Computed values

## ordered CdSe0.375Te0.625 [Pm], uniaxial strain ε = -3.6% along [010]
PBE results
volume: 33.6 A^3/atom

## A15 Ti3Au, (001)-plane biaxial strain: +2%, cell clamped out of plane
PBEsol results
density of electronic states g(E) within roughly 0.2 eV on either side of the Fermi level: 1.011 states/eV per atom
ΔE vs. the undeformed cell: 12.75 meV/atom
average in-plane stress (tensile positive): 6.611 GPa

## Na4AgCl5 [Immm], -1% uniaxial strain along [010]
PBE results
remark: doubtful
orientationally averaged effective hole mass (harmonic average): 1.583 m_0

## Hf2NbVO8 [Cmm2], uniaxial strain ε = -2% along [100]
PET-OMat-S (machine-learned potential) results
volume: 12.0 A^3/atom

## CuNbO3 [R-3c], -2% biaxial strain in the (0001) plane
PBE results
calculated direct band gap: 0.360 eV
measured: unstrained CuNbO3 (C2/m): smallest direct gap = 2.09 eV (powder, diffuse reflectance)

## antiperovskite Sc3BIn [Pm-3m]
PBE results
volume: 20.6 A^3/atom
measured: volume = 18.96 Å³/atom (diffraction)

## fluorite-type CoSi2
r2SCAN results
density of electronic states g(E) within roughly 0.2 eV on either side of the Fermi level: 0.321 states/eV per atom
average vF: 7.912 10⁵ m/s

## VMoSe5 [Pm], at 2.5 GPa
PBE results
total magnetic moment per atom: 0.16 μB/atom

## Li2Pt7Pd7 [C2], biaxial ε∥ = +1%, (001) plane
PET-OMat-S (machine-learned potential) results
ΔE vs. the undeformed cell: 2.643 meV/atom
average in-plane stress (tensile positive): 2.762 GPa

## C5Si7 [Cm]
RPBE results
remark: doubtful: it includes the strain energy of another functional's geometry
E_form: 0.31 eV/atom

## BeSe [F-43m], lattice parameters set to BeS values
PBEsol results
ν_VRH: 0.314
longitudinal sound speed in the polycrystalline material: 6.757 km s⁻¹
shear sound speed (polycrystalline): 3.522 km s⁻¹
Debye temperature from elastic constants: 484.8 K

## InSbAlAs3 [Imm2]
PET-OMAD-S (machine-learned potential) results
frequency of the lowest Γ-point optical mode (negative values denote imaginary frequencies): -29.77 cm^-1